DFT results

hexagonal SrPt2Au3 (space group P6/mmm, #191) | BEEF-vdW | frequency of the lowest Γ-point optical mode (negative values denote imaginary frequencies) 38.33 cm⁻¹
orthorhombic TiNi2 (space group Cmcm, #63), +2% uniaxial strain along [010] | hybrid DFT (HSE06) | computed band gap Eg 0.00 eV
tetragonal HfSb2 (space group P4/nmm, #129), +6.75% shear strain between [110] and [001] | DFT-PBEsol | mean density of states in a window of roughly ±0.2 eV centred on EF 0.329 states/eV per atom | E(ε) − E(0) 9.779 meV atom⁻¹ | σ_shear 2.161 GPa
orthorhombic BiSbOSe2 (space group Cmc2_1, #36) | DFT (LDA) (remark: doubtful: it includes the strain energy of another functional's geometry) | alloy formation enthalpy from the Cmc21 parent compounds Bi2OSe2 and Sb2OSe2 14.71 meV atom⁻¹
Mg2PbSnTe4 (space group P2/m) | M08-HX | computed band gap Eg 2.52 eV
trigonal Ba3HfSnPbO9 (space group P3m1, #156) | DFT (LDA) (remark: doubtful) | directionally averaged hole effective mass (harmonic mean) 1.120 m₀
FeB-type TiSi, +0.5% biaxial strain in the (001) plane | DFT (r2SCAN) | distance from Si to its farthest first-shell neighbor 2.757 Å | relative change in the (001) interplanar spacing -0.244 %
beta-AuSe, +1% uniaxial strain along [001] | HISS+SOC (remark: doubtful) | computed band gap Eg 0.44 eV; vs experiment: unstrained AuSe (α, C2/m): band gap = 0.6 eV (bulk)
tetragonal Lu2TaNbO8 (space group I-4, #82) | BLYP | heat of formation -3.38 eV atom⁻¹
sphalerite-type CdTe, at 3 GPa | PET-OMAD-S (machine-learned potential) | mean atomic volume 32.1 Å3/atom; vs experiment: CdTe (F-43m) at ambient pressure: volume = 34.01 Å³/atom (diffraction)
rhombohedral Sn4SeTe3 (space group R-3m, #166) | DFT (r2SCAN) | mean atomic volume 31.0 Å3/atom
tetragonal Ga2PN (space group P4/mmm, #123), +1.2% biaxial strain in the (001) plane | LAK | computed band gap Eg 0.00 eV
trigonal CsScCdF6 (space group P312, #149) | PET-MAD-S 1.6 (machine-learned potential) (remark: without LO-TO splitting) | highest optical phonon frequency at Γ 482 cm⁻¹
tetragonal OsGa3 (space group P4_2/mnm, #136), +1.2% biaxial strain in the (001) plane | hybrid DFT (HSE06) | computed lowest direct bandgap 1.441 eV
rhombohedral InGa6As7 (space group R3m, #160) | PET-OMAD-S (machine-learned potential) | C44 29.54 GPa | isotropic Poisson ratio (VRH) 0.263 | empirically estimated Vickers hardness 5.152 GPa | polycrystalline longitudinal sound velocity 4.459 km/s | vt (polycrystal) 2.528 km/s | θD from the mean sound velocity 292.2 K
rhombohedral GaRhF6 (space group R-3, #148), on the lattice of InRhF6 | r2SCAN+SOC | computed band gap Eg 1.79 eV